At the SCAN level, a (100)-oriented slab of titanium monosilicide (TiSi) (about 10 Å thick, with V for the outermost Si) shows a vacuum work function of 3.96 eV.

At the LDA level, the Zr2HfN3 (001) surface (I4/mmm) (6.9 Å film) shows an average DOS within approximately ±0.2 eV of the Fermi level of 0.345 states/eV per atom.

According to WC, the (001) surface plane of chlorargyrite (silver chloride) (16.3 Å film) (remark: doubtful: it includes the strain energy of another functional's geometry) has a surface energy σ of 0.22 J/m2.

According to SevenNet-l3i5 (machine-learned potential), substitutional Ge on the Sn site in SnHf2SiO8 (I-4m2) (1 in 4) has an energy of substitution of -1.65 eV.

According to HSE06@PBE, the (11-20) surface of GaAlO3 (R-3) (4.9 Å film) has an ionization potential (IP) of 8.11 eV.

At the r2SCAN+rVV10 level, a neutral O interstitial defect in Pd2PtIrSi4 (Pm) (32-atom cell, from the pure elements) (remark: doubtful: it includes the strain energy of another functional's geometry) shows an E_f of -1.28 eV.

According to PBEsol, the NiPtGe2 (010) surface (P2_1/m) (3.6 Å film) has a vacuum work function of 4.94 eV.

According to PBE, the (110) surface of TiMoSi4 (F222) (6.1 Å film) has a vacuum work function of 4.24 eV.

At the PBEsol level, the (11-20) surface of In2Ga2AlP5 (R3m) (6.0 Å film) shows a calculated energy gap of 0.47 eV.

In the lab, PbTe (Fm-3m) shows an electron affinity of 4.7 eV. At the PBE level, the (110) surface of rock-salt PbTe (Fm-3m) (11.6 Å film) shows an E_vac − E_CBM of 4.24 eV.

According to PBE+D3(BJ), vanadium diselenide (VSe2) (P-3m1) (remark: not the ground state) has a cell volume per atom of 18.8 Å3/atom.

According to PBEsol, WNbCsO6 (Imma) has a cell volume per atom of 15.6 Å3/atom.

At the PBEsol level, a neutral Ga-on-Al antisite (site 3 of 3) in Al3GaO6 (Cm) (30-atom cell, from the pure elements) shows an E_f of 2.76 eV.

According to HSEsol, the neutral Sn vacancy in ordered Sn0.5Si0.5O2 (I4_1/amd) (36-atom cell) has a calculated gap between the highest occupied and lowest unoccupied levels of 0.000 eV.

According to r2SCAN, the (110) surface plane of molybdenum monoboride (MoB) (I4_1/amd) (6.5 Å film) has a vacuum work function of 4.64 eV.

According to PET-OMat-S (machine-learned potential), Ga3Al3AsSb5 (Cm) has a Hill shear modulus of 28.78 GPa and a polycrystalline Young's modulus (Hill) of 71.90 GPa.

At the PBE+D3(BJ) level, HfSSe (P-3m1) shows a calculated gap between the highest occupied and lowest unoccupied levels of 0.172 eV.

At the PBE level, the C11b tungsten disilicide (001) surface (11.8 Å film) shows an average DOS within approximately ±0.2 eV of the Fermi level of 0.521 states/eV per atom.

Experiment gives TaC (Fm-3m) a bulk modulus of 330 GPa (298 K, isothermal). According to PET-OMat-S (machine-learned potential), rocksalt tantalum carbide (Fm-3m) has a compression modulus of 323 GPa.

At the HSE06@PBE level, a 2D form of Ga3Se2S (Cm) (2 layers) shows a calculated energy gap of 2.42 eV.

According to SevenNet-l3i5 (machine-learned potential), Sn2ZrGeO8 (Pm) has a Hill shear modulus of 87.99 GPa, a polycrystalline Young's modulus (Hill) of 227.9 GPa, an ω_max(Γ) of the simulation cell of 735.5 cm⁻¹ and a mixing energy relative to Sn3GeO8 and Zr3GeO8 in the P2/m structure of 0.474 meV atom⁻¹.

According to PBEsol, the (11-20) surface of NiFe (P-6m2) (4.9 Å film) has a surface energy σ of 2.62 J/m2.

As measured, InN (P63mc) has a band gap of 0.7 eV (approximate). At the revTPSS level, wurtzite indium nitride shows a calculated energy gap of 0.00 eV.

According to GFN1-xTB (tight binding), Co6NiRuSi16 (Fm-3m) has a Hill shear modulus of 31.94 GPa, a polycrystalline Young's modulus (Hill) of 89.46 GPa, an ω_max(Γ) of the simulation cell of 386.1 cm⁻¹ and a mixing energy relative to Co3NiSi8 and Co3RuSi8 in the Pm-3m structure of -0.119 meV atom⁻¹.

As measured, CdO (Fm-3m) has a mean surface energy of 0.5 J/m² (rough surface enthalpy from heat of dissolution of powder, heat of solution calorimetry). According to PBEsol, the rocksalt cadmium oxide (001) surface (12.0 Å film) (remark: doubtful: it includes the strain energy of another functional's geometry) has a surface energy σ of 0.75 J/m2.

At the LDA level, the AlAu2Mn (110) surface (Fm-3m) (6.8 Å film) shows a calculated energy gap of 0.00 eV.

As measured, undoped SiO2 (phase not stated) has a band gap of 8.8 eV (approximate value). At the rSCAN level, substitutional As on the O site (site 2 of 3) in orthorhombic tridymite (silica) (C222_1) (12.5% As) shows a calculated largest eigenvalue gap in the neighborhood of the Fermi level of 2.196 eV and a calculated gap between the highest occupied and lowest unoccupied levels of 1.519 eV.

At the MACE-MPA-0 (machine-learned potential) level, the (11-20) surface of LuThAl6 (P-6m2) (12.6 Å film) shows a surface energy σ of 1.12 J/m2.

Experimentally, bulk Sb2SeTe2 (R-3m) has a band gap of 0.34 eV (296 K, optical transmission). According to HSE06, a sheet of tetradymite-type Sb2SeTe2 (R-3m) (3 layers) has a calculated energy gap of 0.44 eV.

According to PET-MAD-S 1.6+D3(BJ) (machine-learned potential), Bi2Sb2Se3Te3 (Pm) has a frequency of the lowest Γ-point optical mode (negative values denote imaginary frequencies) of 32.56 cm⁻¹.

At the WC level, Ga3InSbP3 (R3m) shows a mixing energy relative to In4SbP3 and Ga4SbP3 in the P-43m structure of 14.48 meV atom⁻¹.

At the PBE level, the neutral Al vacancy (14-fold site) in Al6Ni3Co2Ir (I4/mmm) (24-atom cell) shows an average DOS within approximately ±0.4 eV of the Fermi level of 0.509 states/eV per atom and a spin polarisation near the Fermi level of -0.68 %.